Calculated properties

Magnéli phase Ti5O9 | rev-vdW-DF2 (remark: open d shells are described poorly without a U) | volume per atom: 10.6 Å³ per atom; vs experimental value: volume 10.61 Å³/atom (diffraction)
Al (space group Fm-3m) | DFT (PBEsol) | volume per atom: 16.2 Å³ per atom; vs experimental value: volume 16.60 Å³/atom (diffraction)
tantalum pentafluoride (TaF5) (space group C2/m) | rev-vdW-DF2 (remark: has imaginary modes) | volume per atom: 14.7 Å³ per atom; vs experimental value: volume 14.23 Å³/atom (diffraction)
brookite titanium dioxide (space group Pbca) | rev-vdW-DF2 | volume per atom: 10.8 Å³ per atom; vs experimental value: volume 10.72 Å³/atom (diffraction)